Simulation summary

- BaSi2O5 (Pnma): HSE06+D3 static dielectric constant ε0 7.5; vs observed: static permittivity = 6.7 (polycrystal, 92% dense, Hakki-Coleman resonator)
- Ni2P (P-62m): PBE0 unit cell dimension a 5.807 angstrom, lattice parameter c 3.299 angstrom; vs observed: a = 5.85, c = 3.37 Å (Fe2P type)
- montebrasite (LiAlPO5H): r²SCAN0 mean atomic volume 8.8 Å³/atom; vs observed: volume = 8.90 Å³/atom (diffraction)
- Bi4GeTe7 (P-3m1): PBE E_form -0.21 eV/atom; vs observed: formation enthalpy = -191 kJ/mol
- Hg3Tl2Se4 (C2/c): PBE calculated band-gap energy 1.26 eV; vs observed: optical gap = 1.57 eV (at an unstated temperature)
- chalcopyrite copper gallium ditelluride (I-42d), r2SCAN+rVV10 optimized structure: HSE06 with spin-orbit coupling calculated smallest valence-to-conduction band separation at the same k-point 1.14 eV; vs observed: band gap = 1.24 eV (chalcopyrite)
- Bi2MnTe4 (R-3m): HSE06 unit cell dimension a 4.335 angstrom, lattice parameter c 42.821 angstrom; vs observed: a = 4.328, c = 40.912 Å (single crystal, single-crystal X-ray diffraction)
- Sb2O5 (C2/c): r2SCAN calculated smallest valence-to-conduction band separation at the same k-point 1.35 eV